{"compound": "TiAlSe", "space_group": "P4/nmm", "method": "optPBE-vdW", "density of states within about 0.2 eV of the Fermi level [states/eV per atom]": 0.703, "shear modulus (Hill average) [GPa]": 46.57, "Young's modulus (Hill average) [GPa]": 119.6, "elastic constant C11 [GPa]": 137.5, "elastic constant C12 [GPa]": 101.9, "elastic constant C13 [GPa]": 54.17}
{"compound": "Ta3NbRh4In2", "space_group": "Amm2", "system": "+1.6% biaxial strain in the (010) plane", "method": "LDA (VWN)", "density of states within about 0.2 eV of the Fermi level [states/eV per atom]": 0.743}
{"compound": "TiSi2C3", "space_group": "P3m1", "method": "DFT-PBEsol", "bulk modulus [GPa]": 200}
{"compound": "Hf2 Mo1 Pd1", "space_group": "Fm-3m", "method": "DFT-PBEsol", "bulk modulus [GPa]": 178}
{"compound": "AlB4N3P2", "space_group": "Imm2", "method": "GFN1-xTB (tight binding)", "lowest optical phonon at the zone centre (negative if imaginary) [cm⁻¹]": 150.0}
{"compound": "aluminum monoxycarbide", "space_group": "P-4m2", "system": "+4.5% biaxial strain parallel to (001)", "method": "DFT-PBEsol", "volume [Å³/atom]": 11.3}
{"compound": "TiZnSb", "space_group": "P4/nmm", "method": "PBEsol+DMFT", "largest lasting moment of a d shell in the paramagnet [μB]": 0.379, "largest instantaneous moment of a d shell [μB]": 1.704, "mass enhancement of the quasiparticles": 1.298}
{"compound": "Sc2HfInC", "space_group": "P4/mmm", "method": "MACE-MPA-0 (machine-learned potential)", "bulk modulus [GPa]": 113}
{"compound": "BaSrBi10", "space_group": "C2/m", "method": "hybrid DFT (HSE06)", "density of states within about 0.4 eV of the Fermi level [states/eV per atom]": 0.443, "energy of mixing from BaBi5 and SrBi5 in the Immm structure [meV/atom]": -1.119}
{"compound": "kesterite-type CZGS", "system": "under biaxial strain of +3% in the (110) plane, other dimensions fixed", "method": "hybrid DFT (HSE06)", "lowest optical phonon at the zone centre (negative if imaginary) [cm⁻¹]": 68.28}
{"compound": "zinc telluride", "space_group": "P42/mnm", "method": "PET-MAD-S 1.6+D3(BJ) (machine-learned potential)", "lowest optical phonon at the zone centre (negative if imaginary) [cm⁻¹]": 18.98}
{"compound": "Co1 Ir1 Nb1", "space_group": "P63/mmc", "system": "at 12 GPa", "method": "DFT (r2SCAN)", "lowest optical phonon at the zone centre (negative if imaginary) [cm⁻¹]": 122.1}
{"compound": "TaMoCN", "space_group": "R3m", "system": "on the lattice of TaNbCN", "method": "DFT (r2SCAN)", "calculated band gap [eV]": 0.00}
{"compound": "Ag1 Al7", "space_group": "Cmmm", "method": "hybrid DFT (HSE06)", "remark": "without LO-TO splitting", "highest zone-center phonon [cm-1]": 315}
{"compound": "scandia", "space_group": "C2/m", "method": "DFT (LDA)", "remark": "without LO-TO splitting", "highest zone-center phonon [cm-1]": 687, "experiment": "Sc2O3 (Ia-3): highest zone-centre phonon 669 cm⁻¹ (powder, Raman)"}
{"compound": "Mg2 O6 Sr1 Te1", "space_group": "R-3", "method": "hybrid DFT (HSE06)", "lowest optical phonon at the zone centre (negative if imaginary) [cm⁻¹]": 106.1}
{"compound": "VIr3", "space_group": "P63/mmc", "method": "WC", "remark": "doubtful: it includes the strain energy of another functional's geometry", "formation energy [eV/atom]": -0.50}
{"compound": "germanium carbide", "space_group": "Iba2", "method": "hybrid DFT (HSE06)", "calculated smallest direct gap [eV]": 1.511}
{"compound": "potassium azide", "space_group": "R-3m", "method": "hybrid DFT (HSE06)", "calculated band gap [eV]": 5.39}
{"compound": "Au2 Mg1 Si1 Te4", "space_group": "I-4", "method": "hybrid DFT (HSE06)", "calculated smallest direct gap [eV]": 0.924, "hole mass (harmonic mean over directions) [m_e]": 0.228}
{"compound": "Bi1 S2 Sc1", "space_group": "P1", "method": "hybrid DFT (HSE06)", "electron effective mass [m_e]": 0.47}
{"compound": "rock-salt gallium(III) nitride", "space_group": "Fm-3m", "system": "+3% biaxial strain parallel to (110)", "method": "PET-OMat-S (machine-learned potential)", "lowest optical phonon at the zone centre (negative if imaginary) [cm⁻¹]": -93.70}
{"compound": "Pt3SeS5", "space_group": "P3m1", "method": "rVV10", "lowest optical phonon at the zone centre (negative if imaginary) [cm⁻¹]": 29.43}
{"compound": "B1 Cu1 Ti1", "space_group": "P-3m1", "method": "DFT (LDA)", "density of states within about 0.2 eV of the Fermi level [states/eV per atom]": 0.468}